First-principles data

GFN1-xTB (tight binding) run on wurtzite GaN finished: elastic constant C44 = 42.42 GPa, Poisson's ratio (Hill average) = 0.268, Vickers hardness (empirical estimate) = 7.978 GPa, longitudinal speed of sound in a polycrystal = 5.579 km/s, transverse speed of sound in a polycrystal = 3.139 km/s, elastic Debye temperature = 442.6 K; vs lab value: C44 = 105 GPa (single crystal, 300 K), Poisson's ratio = 0.255 (isotropic average of measured elastic constants), Vickers hardness = 12 GPa, longitudinal speed of sound = 8 km/s (wurtzite), transverse speed of sound = 4.444 km/s (single crystal, average of measured single-crystal elastic constants), Debye temperature = 600 K (298 K)
SevenNet-l3i5 (machine-learned potential) run on ordered Sn0.5Si0.5C (P63mc) finished: elastic constant C44 = 80.47 GPa, Poisson's ratio (Hill average) = 0.254, Vickers hardness (empirical estimate) = 13.70 GPa, longitudinal speed of sound in a polycrystal = 7.167 km/s, transverse speed of sound in a polycrystal = 4.114 km/s, elastic Debye temperature = 575.2 K
MACE-MPA-0+D3(BJ) (machine-learned potential) run on LaLuAl2O6 (P-3m1) finished: elastic constant C44 = 123.8 GPa, Poisson's ratio (Hill average) = 0.322, longitudinal speed of sound in a polycrystal = 6.205 km/s, transverse speed of sound in a polycrystal = 3.179 km/s, elastic Debye temperature = 460.2 K
MACE-MPA-0 (machine-learned potential) run on Mn3Fe3Zr2N2 (P-4m2) finished: elastic constant C44 = 59.69 GPa
MACE-MPA-0 (machine-learned potential) run on CsGeI2Br (P4/mmm) finished: elastic constant C44 = 9.68 GPa, Poisson's ratio (Hill average) = 0.261, longitudinal speed of sound in a polycrystal = 2.858 km/s, transverse speed of sound in a polycrystal = 1.626 km/s, elastic Debye temperature = 155.8 K
DFT-PBE run on Mo (Im-3m) finished: elastic constant C44 = 99.16 GPa, Poisson's ratio (Hill average) = 0.304, longitudinal speed of sound in a polycrystal = 6.422 km/s, transverse speed of sound in a polycrystal = 3.408 km/s, elastic Debye temperature = 451.7 K; vs lab value: C44 = 109 GPa (bcc, single crystal, 300 K), Poisson's ratio = 0.305 (bcc), longitudinal speed of sound = 6.25 km/s (polycrystal, 295 K), transverse speed of sound = 3350 m/s, or 3.35 km/s (298 K), Debye temperature = 375 K (average value)
PET-OMAD-S+D3(BJ) (machine-learned potential) run on ordered GaTe0.5Se0.5 (P3m1) finished: elastic constant C44 = 15.53 GPa, Poisson's ratio (Hill average) = 0.246
MACE-MPA-0 (machine-learned potential) run on MgSiO3 (R3c) finished: elastic constant C44 = 120.3 GPa, Poisson's ratio (Hill average) = 0.243, longitudinal speed of sound in a polycrystal = 10.12 km/s, transverse speed of sound in a polycrystal = 5.893 km/s, elastic Debye temperature = 948.1 K; vs lab value: MgSiO3 (enstatite, Pbca): Poisson's ratio = 0.22, Debye temperature = 731 K (from elastic constants, from room-temperature mean sound velocity); MgSiO3 (perovskite, Pnma): longitudinal speed of sound = 10.7 km/s (300 K), transverse speed of sound = 6.69 km/s (298 K)
PET-MAD-S 1.6 (machine-learned potential) run on SrCdF4 (P4/nmm) finished: elastic constant C44 = 15.73 GPa, Poisson's ratio (Hill average) = 0.370, longitudinal speed of sound in a polycrystal = 4.855 km/s, transverse speed of sound in a polycrystal = 2.208 km/s, elastic Debye temperature = 304.0 K
PET-MAD-S 1.6 (machine-learned potential) run on In3PAsSb (P3m1) finished: elastic constant C44 = 22.07 GPa
PET-MAD-S 1.6 (machine-learned potential) run on B2NP (R3m) finished: elastic constant C44 = 177.7 GPa
PET-OMat-S (machine-learned potential) run on CoAl2Cu (P-6m2) finished: elastic constant C44 = 52.69 GPa, Poisson's ratio (Hill average) = 0.302, longitudinal speed of sound in a polycrystal = 5.978 km/s, transverse speed of sound in a polycrystal = 3.185 km/s, elastic Debye temperature = 450.7 K
PET-MAD-S 1.6+D3(BJ) (machine-learned potential) run on Rb4TiPtCl12 (P-3m1) finished: elastic constant C44 = 3.35 GPa, Poisson's ratio (Hill average) = 0.301
DFT-PBEsol run on Ba3GeS4 (Pm-3m) finished: elastic constant C44 = 16.34 GPa, Poisson's ratio (Hill average) = 0.278, longitudinal speed of sound in a polycrystal = 4.405 km/s, transverse speed of sound in a polycrystal = 2.444 km/s, elastic Debye temperature = 262.3 K
MACE-MPA-0 (machine-learned potential) run on NiAg2Zn (P4/mmm) finished: elastic constant C44 = 58.31 GPa, Poisson's ratio (Hill average) = 0.328, longitudinal speed of sound in a polycrystal = 4.121 km/s, transverse speed of sound in a polycrystal = 2.083 km/s, elastic Debye temperature = 280.8 K
MACE-MPA-0 (machine-learned potential) run on InAlSe3 (R32) finished: elastic constant C44 = 15.04 GPa, Poisson's ratio (Hill average) = 0.362, longitudinal speed of sound in a polycrystal = 4.027 km/s, transverse speed of sound in a polycrystal = 1.871 km/s, elastic Debye temperature = 218.6 K
DFT (LDA) run on SnSc2Te4 (R-3m) finished: elastic constant C44 = 16.03 GPa, Poisson's ratio (Hill average) = 0.265
MACE-MPA-0 (machine-learned potential) run on BaLaZn2Ge2 (P-6m2) finished: elastic constant C44 = 26.92 GPa
PET-MAD-S 1.6 (machine-learned potential) run on MgSnBi2 (R3m) finished: elastic constant C44 = 7.71 GPa, Poisson's ratio (Hill average) = 0.352, longitudinal speed of sound in a polycrystal = 2.591 km/s, transverse speed of sound in a polycrystal = 1.239 km/s, elastic Debye temperature = 124.0 K
MACE-MPA-0 (machine-learned potential) run on NaLaZr2O6 (P4/mmm) finished: elastic constant C44 = 46.94 GPa, Poisson's ratio (Hill average) = 0.317, longitudinal speed of sound in a polycrystal = 7.130 km/s, transverse speed of sound in a polycrystal = 3.689 km/s, elastic Debye temperature = 505.8 K
DFT (LDA) run on MnRh (Pm-3m) finished: elastic constant C44 = 132.8 GPa, largest spin moment on one atom = 3.235 μB, Poisson's ratio (Hill average) = 0.311, longitudinal speed of sound in a polycrystal = 5.992 km/s, transverse speed of sound in a polycrystal = 3.141 km/s, elastic Debye temperature = 445.2 K; vs lab value: MnRh (tetragonal CuAu (L1_0) type, P4/mmm): ordered moment = 2.3 μB (for Mn, 77 K, neutron diffraction)
DFT-PBE run on GaAl2AsSb2 (P3m1) finished: elastic constant C44 = 28.05 GPa
PET-MAD-S 1.6 (machine-learned potential) run on InGa2P3 (P3m1), same cell size and shape as InGa2As3 finished: elastic constant C44 = 34.90 GPa, Poisson's ratio (Hill average) = 0.168, longitudinal speed of sound in a polycrystal = 4.955 km/s, transverse speed of sound in a polycrystal = 3.129 km/s, elastic Debye temperature = 352.0 K
DFT-PBEsol run on wurtzite HgTe (P63mc) (remark: doubtful) finished: elastic constant C44 = 10.88 GPa, Poisson's ratio (Hill average) = 0.365, longitudinal speed of sound in a polycrystal = 2.754 km/s, transverse speed of sound in a polycrystal = 1.271 km/s, elastic Debye temperature = 130.5 K; vs lab value: HgTe (F-43m): Poisson's ratio = 0.344 (isotropic average of measured elastic constants), longitudinal speed of sound = 2.76 km/s (298 K), Debye temperature = 138 K
PET-MAD-S 1.6 (machine-learned potential) run on WAl5 (P6322) finished: elastic constant C44 = 90.15 GPa
DFT-PBE run on ordered In0.5Ga0.5P (P-4m2), same cell size and shape as InGaAs2 finished: elastic constant C44 = 37.85 GPa, Poisson's ratio (Hill average) = 0.115, longitudinal speed of sound in a polycrystal = 4.391 km/s, transverse speed of sound in a polycrystal = 2.896 km/s, elastic Debye temperature = 316.1 K
MACE-MPA-0 (machine-learned potential) run on IrPtAl2 (P4/mmm) finished: elastic constant C44 = 77.07 GPa, Poisson's ratio (Hill average) = 0.343, longitudinal speed of sound in a polycrystal = 5.247 km/s, transverse speed of sound in a polycrystal = 2.562 km/s, elastic Debye temperature = 353.6 K
MACE-MPA-0 (machine-learned potential) run on Li2CdSiS4 (I-4) finished: elastic constant C44 = 25.55 GPa
PET-MAD-S 1.6 (machine-learned potential) run on TiTaSi2 (R-3m) finished: elastic constant C44 = 113.0 GPa, Poisson's ratio (Hill average) = 0.327, longitudinal speed of sound in a polycrystal = 5.433 km/s, transverse speed of sound in a polycrystal = 2.756 km/s, elastic Debye temperature = 361.4 K
MACE-MPA-0 (machine-learned potential) run on La3Ti2AlO9 (P4/mmm) finished: elastic constant C44 = 86.04 GPa, Poisson's ratio (Hill average) = 0.302, longitudinal speed of sound in a polycrystal = 7.167 km/s, transverse speed of sound in a polycrystal = 3.815 km/s, elastic Debye temperature = 554.8 K
SevenNet-l3i5 (machine-learned potential) run on ordered Mg0.25Cd0.25Zn0.5Se (P3m1) finished: elastic constant C44 = 14.49 GPa
PET-OMat-S+D3(BJ) (machine-learned potential) run on w-BN (P63mc) finished: elastic constant C44 = 329.5 GPa, Poisson's ratio (Hill average) = 0.118, Vickers hardness (empirical estimate) = 58.51 GPa, longitudinal speed of sound in a polycrystal = 15.97 km/s, transverse speed of sound in a polycrystal = 10.51 km/s, elastic Debye temperature = 1899 K; vs lab value: Knoop hardness = 3400 kgf/mm² (wurtzite), longitudinal speed of sound = 16000 m/s (wurtzite, orientational average, inelastic X-ray scattering), transverse speed of sound = 11450 m/s, or 11.45 km/s (wurtzite, orientational average, inelastic X-ray scattering), Debye temperature = 1400 K (wurtzite, 300 K); BN (cubic, F-43m): Poisson's ratio = 0.12 (polycrystal, 298 K)